DFT results

With DFT (PBEsol), we obtain for In₃GaO₆ (No. 155) (under biaxial strain of +2.25% in the (101̄0) plane) a lattice constant a of 5.344 Å, a lattice constant c of 29.18 Å, a density of 6.902 g/cm³, a mean distance to the nearest neighbour of 2.060 Å, a shortest distance from In to its first shell of neighbours of 2.111 Å and a longest distance from In to its first shell of neighbours of 2.342 Å.
With DFT (PBE), we obtain for Tm₄Mn₄Sn₇ (No. 139) a volume of 21.6 Å³/atom. As measured, Tm4Mn4Sn7 (I4/mmm) has a volume of 21.54 Å³/atom (diffraction).
With MACE-MPA-0 (machine-learned potential), we obtain for LaGdO2S (P3m1) (remark: without LO-TO splitting) a top optical phonon of 393 cm-1.
Calculations on Sr₂NbTiO₆ (No. 123) (under biaxial strain of +4.5% in the (001) plane) with DFT (PBEsol) yield a lattice constant a of 4.137 Å, a lattice constant c of 7.757 Å, a density of 5.152 g/cm³, a mean distance to the nearest neighbour of 2.150 Å, a shortest distance from O to its first shell of neighbours of 1.923 Å and a longest distance from O to its first shell of neighbours of 2.069 Å.
Calculations on 2H-WS2 (P63/mmc) with DFT (LDA) yield a calculated band gap of 0.83 eV. As measured, it has a band gap of 1.3 eV (2H, bulk).
Calculations on Li₂CoGeO₄ (No. 10) with rigid-ion Morse (force field) yield a volume of 9.0 Å³/atom.
Calculations on SrBiFeMnO₆ (No. 146) (-1.5% uniaxial strain parallel to [0001]) with PET-OMat-S (machine-learned potential) yield a volume of 12.0 Å³/atom.
With DFT (PBE), we obtain for BaPbHfZrO6 (Pmmm) (+3% biaxial strain in the (001) plane) a calculated band gap of 3.18 eV.
With DFT (PBEsol), we obtain for Mn₃FeGe₄ (No. 146) (under 6 GPa) a net moment of 0.88 μB/atom.
Calculations on B4 ZnO with PBE+D3(BJ) (remark: doubtful) yield a static permittivity of 10.4. Experimentally, it has a static permittivity of 8.8 (longitudinal-mode transducer).
Calculations on KScTi₂O₆ (No. 38) with DFT (PBE) yield a mean electron mass of 5.13 m_e.
With LDA (VWN), we obtain for a sheet of MnBi₂Te₄ a largest spin moment on one atom of 4.247 μB.
With DFT (PBEsol), we obtain for HfTi₂VO₈ (No. 47) (-1% uniaxial strain parallel to [001]) a density of states within about 0.4 eV of the Fermi level of 0.234 states/eV per atom, a spin polarisation near the Fermi level of 92.68 %, a largest spin moment on one atom of 0.995 μB, an energy relative to the unstrained cell of 1.473 meV/atom and a uniaxial stress, positive in tension of -4.175 GPa.
Calculations on TiMoNb₂Co₈ (No. 156) with SevenNet-0 (machine-learned potential) yield an elastic constant C44 of 35.01 GPa, a Poisson's ratio (Hill average) of 0.393, a longitudinal speed of sound in a polycrystal of 5.568 km/s, a transverse speed of sound in a polycrystal of 2.337 km/s and an elastic Debye temperature of 339.2 K.
Calculations on Ag₂Cr₃NbO₈ (No. 166) with PBE+U yield a net moment of 0.64 μB/atom.
Calculations on AlTaO₄ (No. 113) (same cell size and shape as AlVO₄) with DFT (PBE) yield a calculated smallest direct gap of 3.720 eV.
With GFN1-xTB (tight binding), we obtain for WMoS₂Se₂ (No. 187) (biaxially strained by +3% in the (0001) plane, cell otherwise fixed) (remark: doubtful: it relaxed to a cell whose proportions differ from the given one's by over 8%) a lowest optical phonon at the zone centre (negative if imaginary) of 19.75 cm⁻¹.
With DFT (r2SCAN), we obtain for ScAlN₂ (No. 123) an energy of formation of -1.61 eV/atom.
With DFT (r2SCAN), we obtain for Pt₃NiAl₄ (No. 146) (under biaxial strain of +0.5% in the (0001) plane) a volume of 14.0 Å³/atom.
Calculations on Ga₃AlP₂As₂ (No. 38) (+1.2% uniaxial strain parallel to [010]) with GFN1-xTB (tight binding) yield a volume of 22.8 Å³/atom.
With PET-OMat-S (machine-learned potential), we obtain for CrTiCN (No. 160) a volume of 9.4 Å³/atom.
Calculations on H2CdSiO4 (Pm) with PBE+U yield a hole mass (harmonic mean over directions) of 1.281 m_e.
With DFT (PBE), we obtain for Al₄P₃As (No. 160) (-2% uniaxial strain parallel to [11̄00]) a calculated smallest direct gap of 2.176 eV.
Calculations on Sc₃AlN₄ (No. 65) with DFT (PBE) yield a volume of 10.8 Å³/atom.